Simulation summary

DFT (PBEsol) predicts that tetragonal Bi1 La1 O4 (I4<sub>1</sub>/a) has a volume of 14.7 Å³/atom.
MACE-MPA-0 (machine-learned potential) predicts that orthorhombic Al1 Co3 Mn2 (Cmmm) ((100)-plane biaxial strain: +2.25%) (remark: without LO-TO splitting) has a highest zone-center phonon of 358 cm-1.
HSE06+D3(BJ) predicts that rhombohedral Bi1 Ge2 Sb1 Se6 (R3) has a hole mass (harmonic mean over directions) of 0.259 m_e and an energy of mixing from GeBiSe3 and GeSbSe3 in the R-3 structure of 0.052 meV/atom.
vdW-DF2 gives LaCu (R-3m) (remark: doubtful) a mean Fermi velocity of 2.336 10⁵ m/s.
HSE06 hybrid DFT predicts that tetragonal SrC2 (I4/mmm) (+1.2% biaxial strain in the (110) plane) has a lattice constant a of 4.126 Å, a lattice constant c of 6.876 Å, a density of 3.167 g/cm³, a mean distance to the nearest neighbour of 1.773 Å, a shortest distance from C to its first shell of neighbours of 1.253 Å and a longest distance from C to its first shell of neighbours of 1.253 Å. Measurements on unstrained SrC2 (I4/mmm) find a = 4.114, c = 6.766 Å (diffraction). Measurements on unstrained SrC2 (tetragonal, I4/mmm) find a density of 3.2 g/cm³.
DFT-LDA gives tetragonal Ge1 N2 Sr1 (I-42d) a volume of 13.7 Å³/atom.
LAK predicts that tetragonal Al1 In2 Mg1 (I-4m2) ((001)-plane biaxial strain: +1.5%) has a theoretical band gap of 0.00 eV.
HSE06 hybrid DFT predicts that rhombohedral Al4 As3 Bi2 Ga1 (R3m) (at the lattice parameters of GaAl<sub>4</sub>As<sub>3</sub>Sb<sub>2</sub>) has a theoretical smallest direct gap of 0.439 eV.
DFT (PBEsol) predicts that In3BP4 (Amm2) has a shear modulus (Hill average) of 24.59 GPa, a Young's modulus (Hill average) of 66.48 GPa, a Poisson's ratio (Hill average) of 0.352, a Vickers hardness (empirical estimate) of 3.713 GPa, a longitudinal speed of sound in a polycrystal of 4.822 km/s and a transverse speed of sound in a polycrystal of 2.306 km/s.
HSE06 hybrid DFT gives rhombohedral Ag5 Pd1 (R32) a lowest optical phonon at the zone centre (negative if imaginary) of 69.82 cm⁻¹.
r2SCAN+D3(BJ) gives K2Sr2AsP (P-4m2) a volume of 34.2 Å³/atom.
r2SCAN+D3(BJ)-ATM predicts that orthorhombic Cs1 Li2 O4 Rb1 Zn2 (C222) (uniaxial ε_[001] = +2%, ε<sub>⊥</sub> = 0) has an energy relative to the unstrained cell of 2.339 meV/atom and a uniaxial stress, positive in tension of 2.563 GPa.
DFT (PBEsol) gives orthorhombic N2 Ta1 Ti1 (Pmn2<sub>1</sub>) an elastic Debye temperature of 391.6 K.
r2SCAN meta-GGA predicts that rhombohedral C1 Ti3 (R-3c) has a lowest optical phonon at the zone centre (negative if imaginary) of -72.30 cm⁻¹.
PBE0 predicts that tetragonal Ba2 F2 Mg1 Te2 (P-4m2) has a theoretical smallest direct gap of 3.856 eV, a shear modulus (Hill average) of 21.19 GPa, a Young's modulus (Hill average) of 54.19 GPa, an elastic constant C11 of 79.51 GPa, an elastic constant C12 of 18.46 GPa and an elastic constant C13 of 30.47 GPa.
r2SCAN meta-GGA predicts that monoclinic sodium metaborate (Cc) has a lowest optical phonon at the zone centre (negative if imaginary) of 47.20 cm⁻¹, a mean electronic relative permittivity of 2.143 and a long-wavelength refractive index (mean over directions) of 1.464. Experimentally, NaBO2 (R-3c) has a refractive index of 1.57 (at 589 nm, middle principal value).
DFT (PBEsol) gives IrNiGeSi (Pmc21) a lowest optical phonon at the zone centre (negative if imaginary) of 107.8 cm⁻¹.
r2SCAN meta-GGA gives tetragonal Cd2 Mg1 S3 (I-4m2) ([001] axis strained uniaxially by +1.5%) a lattice constant a of 4.086 Å, a lattice constant c of 17.61 Å, a density of 3.900 g/cm³, a mean distance to the nearest neighbour of 2.500 Å, a shortest distance from S to its first shell of neighbours of 2.455 Å and a longest distance from S to its first shell of neighbours of 2.549 Å.
PET-OMat-S (machine-learned potential) predicts that LaCo2In2B (P4/mmm) (remark: without LO-TO splitting) has a highest zone-center phonon of 415 cm-1.
r2SCAN meta-GGA gives trigonal C1 F2 N2 Sr2 (P-3m1) a lowest optical phonon at the zone centre (negative if imaginary) of 69.76 cm⁻¹.
PET-OMat-S (machine-learned potential) predicts that hexagonal Au5 Mg1 (P-62m) (remark: without LO-TO splitting) has a highest zone-center phonon of 209 cm-1.
HSE06 hybrid DFT gives LaScAuSi2 (I-4m2) a density of states within about 0.2 eV of the Fermi level of 0.400 states/eV per atom.
MACE-MPA-0 (machine-learned potential) gives orthorhombic Ba2 Cs1 O5 Ta1 (Immm) a formation energy of -2.79 eV/atom.
r2SCAN meta-GGA gives NaCrTiS4 (Cm) (at 10 GPa) a largest spin moment on one atom of 2.693 μB.
PET-OMat-S (machine-learned potential) predicts that tetragonal Au2 Ge2 Y1 (I4/mmm) (pressure: 9 GPa) (remark: without LO-TO splitting) has a highest zone-center phonon of 319 cm-1.
HSE06 hybrid DFT predicts that Rb3VSe4 (I-43m) has a density of 3.613 g/cm³, a mean distance to the nearest neighbour of 2.695 Å, a lattice constant a of 8.305 Å and a mean distance from the Rb site to its 4 nearest neighbours of 3.393 Å.
r2SCAN meta-GGA gives monoclinic Mo1 Si4 Ti1 W2 (Pm) a lattice constant a of 4.760 Å, a lattice constant b of 4.075 Å, a lattice constant c of 5.846 Å, a density of 9.135 g/cm³, a mean distance to the nearest neighbour of 2.479 Å and a β of the conventional cell of 90.88 °.
CHGNet 0.3.0 (machine-learned potential) predicts that Pt4AlGa3Ge4 (P-43m) (+2% uniaxial strain along [001], other dimensions held) (remark: without LO-TO splitting) has a highest zone-center phonon of 189 cm-1.
PET-OMAD-S (machine-learned potential) predicts that trigonal As3 In6 N1 P2 (P3m1) ((0001)-plane biaxial strain: +2%) has an energy relative to the unstrained cell of 7.436 meV/atom and a mean in-plane stress, positive in tension of 2.321 GPa.
AM05 predicts that MgTe (F-43m) has a volume of 34.5 Å³/atom. Experimentally, MgTe (P63mc) has a volume of 33.00 Å³/atom (diffraction).
revTPSS predicts that orthorhombic Mo1 Si1 (Cmcm) has a density of states within about 0.2 eV of the Fermi level of 0.466 states/eV per atom and a mean Fermi velocity of 3.466 10⁵ m/s.
HSE06 hybrid DFT gives 15R-silicon carbide (R3m) ((11-20)-plane biaxial strain: +0.8%) a lowest optical phonon at the zone centre (negative if imaginary) of 168.7 cm⁻¹.